| Compound | Space group | System | Method | Remark | Result | experimental value |
|---|---|---|---|---|---|---|
| TaAsO5 | Ama2 | - | DFT-r2SCAN | - | bulk modulus K 42 GPa | - |
| BaGa$_{2}$Si$_{2}$Se$_{8}$ | P422 | - | r2SCAN+rVV10 | - | density ρ 4.27 g/cm3; E$_{compound}$ − E$_{competing}$ phases 44 meV per atom; cohesive energy 3.92 eV per atom | - |
| Sc$_{5}$ZrGe$_{3}$Se$_{3}$ | Cm | (10$\bar{1}$) face | DFT-r2SCAN | on the first side of (10−1), next to Ge and Zr | dissociative adsorption barrier of gas-phase H$_{2}$ (r2SCAN) 0.21 eV; activation barrier E$_{a}$ for H$_{2}$(ads) dissociation calculated with the r2SCAN functional 0.51 eV; E$_{TS}$ for H$_{2}$ dissociation in r2SCAN 0.21 eV; E$_{FS}$(H$_{2}$ dissociation, adjacent fragments, r²SCAN) 0.20 eV | - |
| OsInGa$_{2}$ | P4$_{2}$nm | - | r2SCAN+rVV10 | - | density ρ 9.49 g/cm3; cohesive energy 4.48 eV per atom | - |
| Hf5O2N5 | C2/m | - | DFT-r2SCAN | - | density ρ 11.86 g/cm3; E$_{compound}$ − E$_{competing}$ phases 60 meV per atom; cohesive energy 7.44 eV per atom; density of states at the Fermi energy 0.08 per eV per atom | - |
| Sr$_{3}$WO$_{6}$ | R$\bar{3}$ | - | r2SCANh | - | cell volume per atom 14.8 Å³ per atom | - |
| LiTmHfSe$_{4}$ | P4$_{1}$22 | - | G0W0@r2SCAN | 4f levels left out | calculated smallest vertical QP gap minus fundamental QP gap (G₀W₀ without e–h interaction) 0.00 eV | - |
| MgGa2O4 | P4122 | - | DFT-r2SCAN | - | formation energy from the elements -2.39 eV per atom | - |
| La$_{4}$O | P6$_{3}$mc | no spin | DFT-r2SCAN | - | formation energy from the elements -1.17 eV per atom | - |
| ScRhZrRuTe$_{2}$ | R3m | - | DFT-PBEsol | - | bulk modulus K 139 GPa | - |
| In$_{3}$RhS$_{6}$ | Fdd2 | - | rev-vdW-DF2 | - | density ρ 4.83 g/cm3; E$_{compound}$ − E$_{competing}$ phases 32 meV per atom | - |
| Ba2MgSe3 | Pnma | - | r2SCAN+rVV10 | - | formation energy from the elements -2.10 eV per atom | - |
| In$_{2}$SnO$_{4}$ | Fd$\bar{3}$m | - | DFT-r2SCAN | - | weighted surface energy of the Wulff shape 0.45 J/m^2; proportion of the equilibrium particle surface occupied by the dominant facet type 62 %; equilibrium morphology flatness 1; elongation of the equilibrium crystal habit 1; equilibrium crystal shape (ECS) sphericity Ψ 0.94; energy of formation for a particle 5 nanometres in size -1.513 eV per atom | - |
| CaHf3O7 | R-3m | (10-11) surface | DFT-r2SCAN | - | γ$_{surf}$ 0.80 J/m^2 | - |
| SmYV$_{2}$O$_{6}$ | P2$_{1}$/m | - | DFT-r2SCAN | 4f moments left out | magnetic moment per atom 0.00 Bohr magnetons per atom | - |
| Ni5Ta4O15 | P-3 | - | DFT-HSE06 | - | calculated E$_{g}$^dir 4.69 eV; density ρ 8.11 g/cm3; E$_{compound}$ − E$_{competing}$ phases 26 meV per atom | - |
| ZrSiS | P4/nmm | - | DFT-PBEsol | - | bulk modulus K 141 GPa | bulk modulus = 141 GPa (tetragonal PbFCl-type, high-pressure synchrotron XRD) |
| Sc2Ti12W4B4C17 | R-3m | - | DFT-r2SCAN | - | formation energy from the elements -0.67 eV per atom | - |
| ZnSeO3 | Pnma | - | DFT-HSE06 | - | calculated VBM–CBM gap 5.15 eV | - |
| Sc$_{2}$Se$_{2}$S | Fddd | - | DFT-r2SCAN | - | bulk modulus K 55 GPa | - |
| Zr$_{11}$N$_{12}$ | P$\bar{3}$m1 | - | DFT-r2SCAN | - | cell volume per atom 12.2 Å³ per atom | - |
| Na2Sr3LaCuZn4Si5 | R3m | - | r2SCAN+rVV10 | - | weighted surface energy of the Wulff shape 0.56 J/m^2; proportion of the equilibrium particle surface occupied by the dominant facet type 66 %; equilibrium morphology flatness 3.9; elongation of the equilibrium crystal habit 1; equilibrium crystal shape (ECS) sphericity Ψ 0.69; energy of formation for a particle 5 nanometres in size -0.297 eV per atom | - |
| TlPa7O19 | P-6c2 | - | DFT-r2SCAN | - | cell volume per atom 15.5 Å³ per atom | - |
| Mg$_{6}$Zn$_{7}$SnTe$_{7}$Se$_{7}$ | R3 | - | HSEsol | - | calculated energy gap including spin-orbit interaction 2.21 eV; density ρ 4.67 g/cm3; E$_{compound}$ − E$_{competing}$ phases 73 meV per atom | - |
| Sc$_{4}$V$_{3}$SiO$_{16}$ | C222 | - | r2SCAN+U | - | cell volume per atom 11.6 Å³ per atom | - |
| Ca$_{3}$SnSe$_{4}$ | Pm$\bar{3}$m | - | r2SCAN+rVV10 | - | magnetic moment per atom 0.00 Bohr magnetons per atom | - |
| Cu$_{2}$PdMoTe$_{4}$ | P$\bar{4}$2m | (110) face, sites: 2 | RPA, on RPBE's structures | relaxed again to a volume 8% larger than its try's | E$_{ads}$^RPA(CO) -1.13 eV | - |
| ZrNS | R-3m | - | DFT-r2SCAN | the magnetic order is undecided | magnetic moment per atom 0.10 Bohr magnetons per atom | - |
| YHf$_{2}$ZrN$_{4}$ | R$\bar{3}$m | (01$\bar{1}$5) face | DFT-PBEsol | - | γ$_{surf}$ 1.95 J/m^2 | - |
| Hf$_{3}$ZrNi$_{4}$ | Imm2 | - | DFT-r2SCAN | - | transport spin polarisation P$_{t}$ (negative for minority spin) 0.00 %; minimum plasma frequency over all directions 3.04 eV; maximum plasma frequency over all directions 4.22 eV; ρλ product 16.0 10⁻¹⁶ Ω m²; ρλ along the best axis 12.0 10⁻¹⁶ Ω m²; worst-axis ρλ product 22.4 10⁻¹⁶ Ω m² | - |
| wulfenite (PbMoO$_{4}$) | - | - | DFT-HSE06 | - | calculated VBM–CBM gap 3.99 eV | - |
| Hf$_{2}$AsN$_{2}$ | P$\bar{3}$m1 | - | DFT-r2SCAN | - | formation energy from the elements -1.52 eV per atom | - |